When AlSb [P63/mmc] (+2% biaxial strain in the (0001) plane, other dimensions held) is calculated with HSEsol (remark: without LO-TO splitting), the highest optical phonon frequency at Γ is 298 cm-1. In the lab, unstrained AlSb (F-43m) shows a highest zone-centre phonon of 319 cm⁻¹ (infrared reststrahlen reflectivity).
When orthorhombic ordered Zn₀.₂Cd₀.₈S₀.₂Se₀.₈ [Imm2] is calculated with GGA-PBEsol, the lowest optical phonon frequency at Γ (imaginary shown as negative) is 34.03 cm-1.
When AgCuTl2S4 [I-42m] is calculated with GGA-PBEsol, the lowest optical phonon frequency at Γ (imaginary shown as negative) is 42.82 cm-1.
We ran HSE on tetragonal potassium peroxide [P4₂/mnm] and found that its E_onset (α = 10 μm⁻¹) is 6.788 eV, its optical reflectivity at a wavelength of 589 nm is 4.113 %, its real refractive index (589 nm) is 1.509, its k at 589 nm is 0.000, its real refractive index (193 nm) is 1.620 and its k at 193 nm is 0.068.
When Ni6SiSb [P4/mmm] is calculated with GGA-PBEsol (remark: without LO-TO splitting), the highest optical phonon frequency at Γ is 325 cm-1.
When monoclinic P₂SSe₂ [C2/m] is calculated with rVV10, the mean atomic volume is 23 A^3/atom.
We ran GGA-PBEsol on orthorhombic C₂CoY [Amm2] and found that its aggregate shear-wave velocity V_S is 4.122 km s⁻¹ and its elastic-constant Debye temperature T_D is 601.6 K.
When trigonal barium metatantalate [P3̄1m] is calculated with GGA-PBEsol, the calculated minimum direct energy gap is 4.410 eV. Measurements on BaTa2O6 (tetragonal, P4/mbm) find a band gap of 3.8 eV.
When monoclinic C₂NO₃Y₆ [C2/m] is calculated with SevenNet-0 (machine-learned potential), the aggregate shear-wave velocity V_S is 3.253 km s⁻¹ and the elastic-constant Debye temperature T_D is 438.0 K.
We ran r²SCAN+SOC on monoclinic Ga₂S₂Te [Cc] (ε_[100] = -1.5%, uniaxial) and found that its calculated minimum direct energy gap is 2.114 eV.
We ran rVV10 on rhombohedral Bi₂GeTe₄ [R3̄m] and found that its formation energy is -0.2 eV atom⁻¹. In the lab, it shows a formation enthalpy of -149.8 kJ/mol (powder, 298 K, EMF of concentration cells).
We ran HSE on triclinic ordered TaAs₁.₂₅P₀.₇₅ [P1] and found that its excess enthalpy over a mechanical mixture of C2/m TaP₂ and C2/m TaAs₂ is 13.68 meV atom⁻¹.
When orthorhombic ordered MgS₀.₂Se₀.₈ [Immm] is calculated with r²SCAN, the hole eff. mass (directional harmonic avg.) is 0.599 m₀, the Voigt–Reuss–Hill shear modulus is 48.72 GPa, the isotropic Young's modulus in the Voigt–Reuss–Hill (VRH) scheme is 118.5 GPa, the Poisson's ratio ν_H in the Hill approximation is 0.216 and the polycrystalline P-wave velocity is 5.844 km s⁻¹.
When trigonal Hf₃MoSe₅Te₃ [P3m1] is calculated with rev-vdW-DF2, the density of states N(E) averaged over approximately E_F ± 0.4 eV is 0.385 states/eV per atom.
When hexagonal platinum disulfide [P6₃mc] (-0.8% (0001) biaxial strain) is calculated with rev-vdW-DF2, the energy relative to the unstrained structure is 1.698 meV atom⁻¹ and the mean in-plane stress (negative in compression) is -1.671 GPa.
When Hf2Ta3Rh [R-3m] is calculated with r²SCAN, the formation energy is -0.3 eV atom⁻¹.
We ran GGA-PBEsol on TaVMn4Ga2 [I4/mmm] (remark: doubtful) and found that its mean atomic volume is 12 A^3/atom.
We ran rev-vdW-DF2 on BaSr3Te4 [P4/mmm] and found that its lowest optical phonon frequency at Γ (imaginary shown as negative) is 33.25 cm-1.
We ran HSE on trigonal Ge₆SSe₄Te [P3m1] and found that its calculated bandgap energy is 0.5 eV.
When LaNi2Ga [R-3m] is calculated with rSCAN (remark: doubtful: it includes the strain energy of another functional's geometry), the formation energy is -0.5 eV atom⁻¹.
We ran RS-DDH on InAl3As4 [P3m1] and found that its calculated bandgap energy is 1.7 eV.
When orthorhombic thallium oxychloride [Pmmn] is calculated with r²SCAN+D3(BJ) (remark: without LO-TO splitting), the highest optical phonon frequency at Γ is 561 cm-1.
When YAgGa2Al [F222] is calculated with HSE, the calculated bandgap energy is 0.0 eV.
When cubic Ca₃InO [Pm3̄m] is calculated with PET-OMAD-S (machine-learned potential), the mean atomic volume is 22 A^3/atom.
We ran r²SCAN on Sr4CaTe5 [I4/mmm] and found that its hole eff. mass (directional harmonic avg.) is 0.383 m₀.
We ran HSE on triclinic Cd₂HgSeTe₂ [P1] and found that its calculated bandgap energy is 0.9 eV.
We ran r²SCAN on tetragonal AlGaPoS₄ [I4̄] and found that its lowest optical phonon frequency at Γ (imaginary shown as negative) is 96.75 cm-1, its ⟨ε_∞⟩ is 6.217, its directionally averaged long-wavelength refractive index is 2.493 and its double refraction (n_e − n_o) is -0.409.
We ran GGA-PBEsol on monoclinic ordered Hf₂Ta₀.₅Nb₀.₅C₃ [C2/m] and found that its bulk modulus B_0 is 277 GPa.
When monoclinic BiLa₆PSe₄ [C2/m] is calculated with PET-OMat-S (machine-learned potential), the bulk modulus B_0 is 62 GPa.
When cubic perovskite rubidium magnesium chloride ((110)-plane biaxial strain: +1%, cell clamped out of plane) is calculated with r²SCAN+D4, the low-frequency dielectric constant is 9.
When monoclinic ordered BeHg₂Te₀.₅Se₂.₅ [Cm] is calculated with r²SCAN, the hole eff. mass (directional harmonic avg.) is 0.169 m₀, the maximum zone-centre vibrational frequency of the computational cell is 480.2 cm-1 and the excess enthalpy over a mechanical mixture of Cmc21 BeHg₂Te₃ and Cmc21 BeHg₂Se₃ is 11.49 meV atom⁻¹.
We ran HSE on cubic InOSn₃ [Pm3̄m] and found that its mean atomic volume is 23 A^3/atom.